[DFT-LDA] monoclinic TlAg2AuS2 (C2/c): electron band mass = 0.35 m_e
[HSE] MnSnSb2O8 (Cmmm) (remark: not the ground state): cell volume per atom = 12 A^3/atom
[GGA-PBEsol] hexagonal LiIBr2 (P6_3/mmc) (remark: doubtful): low-frequency dielectric constant = 12
[HSE06+D3] rhombohedral argon (R-3m): ρ = 1.567 g/cc [lab value: Ar (fcc, Fm-3m): density 1.623 g/cm³ (at low temperature)]
[OFR2] rhombohedral chromium diboride (R-3m), (10-10) plane strained biaxially by -2.4%: cell volume per atom = 7 A^3/atom [lab value: unstrained CrB2 (P6/mmm): volume 7.82 Å³/atom (diffraction)]
[PET-MAD-S 1.6 (machine-learned potential)] tetragonal ScCu5Sb (P4/mmm): minimum optical phonon frequency ω_min at the Γ point (imaginary modes negative) = 73.33 cm-1
[PBEsol+DMFT] rhombohedral AlCoF6 (R-3): largest long-lived d-shell local moment in the paramagnetic state = 3.820 μB, maximum short-time (τ = 0) d-shell moment = 3.841 μB
[N12] Ta2TiWCo8 (P-4m2), at 6 GPa: magnetization M = 0.1 μB per atom
[DFT-LDA] triclinic H2InCl5 (P1), at the lattice parameters of H2GaCl5 (remark: doubtful): directional harmonic mean hole mass ⟨1/m_h*⟩⁻¹ = 2.198 m_e
[r²SCAN] cubic YGa3 (Pm-3m), (001) plane strained biaxially by -3%: cell volume per atom = 18 A^3/atom
[HSE] L21 MnFe2Si, (001) plane strained biaxially by -1%: N(E) within ~0.2 eV of E_F = 0.593 states/eV per atom, spin polarisation in the vicinity of the Fermi level = -46.53 %, maximum local spin moment = 2.963 μB
[GGA-PBEsol] rhombohedral calcium metastannate (R-3), biaxially strained by -4.5% in the (0001) plane, cell otherwise fixed: E(ε) − E(0) = 69.86 meV atom⁻¹, average in-plane stress (tensile positive) = -19.97 GPa
[mBEEF] Pb2MgSn2Te5 (R-3m): computed E_g^dir = 0.641 eV
[SevenNet-l3i5 (machine-learned potential)] TiS2, sheet, +2% biaxial strain in its plane (remark: without LO-TO splitting): ω_max(Γ) = 373 cm-1
[BEEF-vdW] triclinic BaK2GeSSe3 (P1): computed band-gap energy = 2.1 eV
[GGA-PBEsol] orthorhombic Mg2Sc2Pd3Pt9 (Fmm2): enthalpy of formation = -0.8 eV atom⁻¹
[HSE] trigonal InAl3As2P2 (P3m1), uniaxial strain ε = -1% along [11-20]: unit-cell parameter a = 4.008 Å, c-axis lattice parameter = 13.20 Å, ρ = 3.712 g/cc, mean NN distance = 2.416 Å, minimum first-shell coordination distance d_min of P = 2.366 Å, longest P–X distance (X = first-shell neighbor) = 2.500 Å
[OFR2] monoclinic Sc2Cu6Ge (C2/m): computed band-gap energy = 0.0 eV
[r²SCAN] trigonal Sn4CGe3 (P3m1), [0001], [1-100] shear strain component = +1.8%: mean NN distance = 2.450 Å, minimum first-shell coordination distance d_min of Ge = 2.497 Å, longest Ge–X distance (X = first-shell neighbor) = 2.670 Å
[optB86b-vdW] monoclinic Ti2Ta2Nb2C3 (C2/m): N(E) within ~0.2 eV of E_F = 0.582 states/eV per atom
[r²SCAN] orthorhombic Rb8AgAuBr6 (Immm): directional harmonic mean hole mass ⟨1/m_h*⟩⁻¹ = 3.104 m_e
[r²SCAN] PbI2 (Pnma): v_t (polycrystal) = 0.859 km s⁻¹, Debye temperature Θ_D from the average sound velocity = 80.20 K [lab value: PbI2 (CdI2 type, P-3m1): transverse speed of sound 1.03 km/s (298 K, Hill average of single-crystal elastic constants, Brillouin scattering), Debye temperature 99.4 K (298 K, from elastic constants, Hill average of single-crystal elastic constants, Brillouin scattering)]
[GGA-PBEsol] B2 titanium nickelide (remark: doubtful): energy relative to the P4/nmm phase = -44.98 meV atom⁻¹
[HSE] tetragonal Pt4Co4Ga (I4/mmm): computed band-gap energy = 0.0 eV